Simulation summary

formula; space group; case; theory; remark; result; experiment
Ti6AlSn; P-6m2; 1 + 1 superlattice; r2SCAN meta-GGA; -; "ρ 5.210 g/cm3; mean nearest-neighbour distance 2.880 angstrom; length of lattice vector a 5.824 angstrom; c lattice constant 4.697 angstrom; average distance from Sn to its 12 nearest neighbors 2.901 angstrom; average distance from Al to its 12 nearest neighbors 2.893 angstrom"; -
MoNi3Cu4; P-4m2; -; MS1; -; calculated band gap 0.00 eV; -
LiHg2InSe2S2; P-4; 2 + 2 superlattice; DFT (PBEsol); -; effective mass of electrons 0.10 m₀; -
HfZrNi2Ge4; P4mm; -; HSE06 hybrid DFT; -; average volume per atom 16.0 Å^3/atom; -
zinc-blende InN; -; -; r2SCAN meta-GGA; -; "length of lattice vector a 5.004 angstrom; ρ 6.828 g/cm3; mean nearest-neighbour distance 2.167 angstrom; average distance from In to its 4 nearest neighbors 2.167 angstrom"; a = 4.98 Å (3C, 298 K), density = 6.97 g/cm³ (cubic, X-ray)
ordered Ta2Mo0.5W0.5Fe; P4/mmm; 1 + 1 superlattice; HSE12s; -; "average DOS within approximately ±0.4 eV of the Fermi level 0.644 states/eV per atom; spin polarization around the Fermi energy 5.60 %; largest local magnetic moment (spin contribution) 2.903 μB"; -
Nb2NiPt; Pmm2; 1 + 1 superlattice; r2SCAN meta-GGA; -; average DOS within approximately ±0.4 eV of the Fermi level 0.911 states/eV per atom; -
HfZrTiRuN4; P2/m; 1 + 1 superlattice; DFT (PBEsol); -; average volume per atom 10.5 Å^3/atom; -
Ta6FeRu; Amm2; 1 + 1 superlattice; DFT (PBEsol); -; bulk modulus B 234 GPa; -
wurtzite MgS; P63mc; -; DFT (PBEsol); -; calculated band gap 3.31 eV; -
ordered ZrIr2Sn0.5Si0.5; Amm2; 1 + 1 superlattice; DFT (PBEsol); -; average DOS within approximately ±0.4 eV of the Fermi level 0.581 states/eV per atom; -
AgAl; P21/m; -; r2SCAN-L; doubtful: it includes the strain energy of another functional's geometry; enthalpy of formation 0.01 eV atom⁻¹; -
Co2Cu3Pd3; Pmmm; 1 + 1 superlattice; EAM (force field); doubtful: it relaxed to a cell whose proportions differ from the given one's by over 8%; bulk modulus B 148 GPa; -
B2 HfRu; Pm-3m; -; HSE06 hybrid DFT; doubtful: it includes the strain energy of another functional's geometry; enthalpy of formation -1.06 eV atom⁻¹; formation enthalpy = -183.6 kJ/mol (calorimetry)
FeNi2; P-3m1; -; MGGAC; -; net spin moment 1.41 Bohr magnetons per atom; FeNi2 (alloy, Fm-3m): saturation moment per atom = 1.444 μB (2 K, SQUID)
BSiGeAs; P-4; 2 + 2 superlattice; DFT (PBEsol); -; average DOS within approximately ±0.4 eV of the Fermi level 0.060 states/eV per atom; -
AgAlGaS3Br; Cm; 1 + 1 superlattice; PET-OMAD-S (machine-learned potential); -; θ_D from elastic constants 240.4 K; -
OsRuAl4; Pmc21; 1 + 1 superlattice; HSE06 hybrid DFT; -; calculated band gap 0.00 eV; -
Ir3Ge2; P-3m1; -; r2SCAN-L; -; average DOS within approximately ±0.4 eV of the Fermi level 0.253 states/eV per atom; -
ordered GaTe0.5Se0.5; -; sheet, two layers, turned 180°, Se over a hollow; r2SCAN meta-GGA; doubtful; valence band maximum below the vacuum level 5.04 eV; -
Mg3Cd3SeSTe4; Cm; 1 + 1 superlattice; HSE06 hybrid DFT; -; "average distance from S to its 4 nearest neighbors 2.559 angstrom; average distance from Se to its 4 nearest neighbors 2.626 angstrom"; -
Mg2CoRhGa3; Cm; 1 + 1 superlattice; MS-PBEl; -; average DOS within approximately ±0.4 eV of the Fermi level 0.461 states/eV per atom; -
IrSnPb; P4/nmm; 1 + 1 superlattice; mBEEF; -; average DOS within approximately ±0.4 eV of the Fermi level 0.413 states/eV per atom; -
ordered Cd0.5Hg0.5Ru2P; C2/m; 2 + 2 superlattice; DFT-LDA; doubtful: it includes the strain energy of another functional's geometry; enthalpy of formation -0.28 eV atom⁻¹; -
Ta4CoNi; Cmme; 1 + 1 superlattice; DFT (PBEsol); -; average DOS within approximately ±0.4 eV of the Fermi level 0.911 states/eV per atom; -
ordered AlSiSb0.5P0.5; Pc; 2 + 2 superlattice; PET-MAD-S 1.6 (machine-learned potential); -; average volume per atom 23.1 Å^3/atom; -
CaNi2GeSi; P4/nmm; -; HSE06 hybrid DFT; -; calculated band gap 0.00 eV; -
ordered PdAl0.5Ga0.5; P4/mmm; 3 + 3 superlattice; DFT-LDA; -; average volume per atom 13.9 Å^3/atom; -
MgMnSe2; P4/mmm; 1 + 1 superlattice; PBEsol+DMFT; not the ground state; "largest paramagnetic-state d-shell local moment at long times 4.810 μB; maximum short-time (τ = 0) d-shell moment 4.829 μB"; -
ordered Ga0.5Al0.5O; R-3m; -; mBEEF; -; average DOS within approximately ±0.4 eV of the Fermi level 0.031 states/eV per atom; -
ordered MnAl0.5In0.25Ga0.25; P4/mmm; 1 + 1 superlattice; rVV10; -; enthalpy of formation -0.04 eV atom⁻¹; -
CrSCl; -; sheet, two layers, turned 180°, Cl over Cl; LDA (VWN); -; largest local magnetic moment (spin contribution) 2.796 μB; -